| Compound | Symmetry | Case | Theory | Result | expt. |
|---|---|---|---|---|---|
| Be₄CdTe₅ | I4̄m2 | - | B3PW91 | computed band gap 2.98 eV | - |
| CdZnSe2 | Pmc21 | - | HSE12s | computed smallest direct gap 1.966 eV | CdZnSe2 (alloy, F-43m): band gap = 2.1 eV (experimental value quoted from Adachi's 2009 compilation) |
| Cd₂ZnTe₃ | Cmc2₁ | - | HISS+SOC | computed band gap 1.78 eV | - |
| Zn₃CdSe₂Te₂ | R3m | ε_[112̄0] = +2.25%, uniaxial | r2SCAN+D3(BJ) | computed smallest direct gap 0.414 eV | - |